DFT results

When Cs3Ca3H2Cl7 (P4/mmm) is calculated with G0W0 from r2SCAN, the computed Eg,dir − Eg (G0W0, no excitonic effects) is 0.00 eV. When PaOF3 (Cmcm) is calculated with r2SCAN+rVV10, the magnetic moment is 0.00 Bohr magnetons per atom. We ran r²SCAN on epsilon-hafnium dihydride (I4/mmm) and found that its density is 11.59 g/cm³, its cohesive energy is 4.21 eV/atom and its total density of states (TDOS) at EF is 0.16 per eV per atom. Experimentally, HfH2 (I4/mmm) has a density of 11.4 g/cm³. When rubidium ferrite (Pna2_1) is calculated with r²SCAN, the maximum magnetic moment on an individual atom is 3.48 Bohr magnetons, the volume magnetization μ0M is 0.00 T and the energy advantage of parallel spin alignment over the best alternative arrangement is -475.9 meV per magnetic atom. As measured, RbFeO2 (Pbca) has an ordered moment of 3.925 μB (for Fe, neutron powder diffraction). We ran r²SCAN on NaLiSi3O7 (Pca21) and found that its formation energy from the elements is -2.82 eV/atom. We ran r2SCAN+U on zinc-blende copper(I) chloride (F-43m) and found that its density is 4.28 g/cm³. Experimentally, CuCl (F-43m) has a density of 4.136 g/cm³ (zincblende). When Li2FeO3 (Immm) is calculated with r2SCAN+U, the V/N is 8.3 Å3/atom. When silver cyanate (P2_1/m) is calculated with r²SCAN, the V/N is 14.9 Å3/atom. When it is measured, the volume is 14.89 Å³/atom (diffraction).